- cubic perovskite BaO₃Ti, (001)-plane biaxial strain: -2.4%: rigid-ion Morse (force field) (remark: without LO-TO splitting) maximum zone-center phonon frequency (no LO-TO splitting) 676 cm-1; vs lab value: unstrained BaO3Ti (P4mm): highest zone-centre phonon = 515 cm⁻¹ (single crystal, Raman)
- H2HgSnO4 [Pmc21]: HSE06@PBE computed lowest direct bandgap 1.726 eV
- ordered Ca₀.₅Sr₀.₅Hf₀.₅Ti₀.₅O₃ [F4̄3m]: PBE computed bandgap 2.5 eV
- HfSe₂ [P6₃/mmc]: rev-vdW-DF2 (remark: doubtful) D(E) averaged from about 0.2 eV below to about 0.2 eV above E_F 0.142 states/eV per atom
- SnSb2Te4, sheet, +1.5% biaxial strain in its plane: revPBE+D3 ionization potential 4.8 eV
- ordered KCl₀.₅Br₀.₅ [R3̄m]: PBE volume 35 Å³/atom
- Cl₂Se₃ [P2₁/c], uniaxially strained by +2.4% along [100]: PBE+D3(BJ) volume 26 Å³/atom
- HfGeSi2O8 [Imm2], -2% biaxial strain in the (001) plane: PBEsol largest Si–ligand distance in the first coordination shell 1.946 Å, (001) out-of-plane strain 1.285 %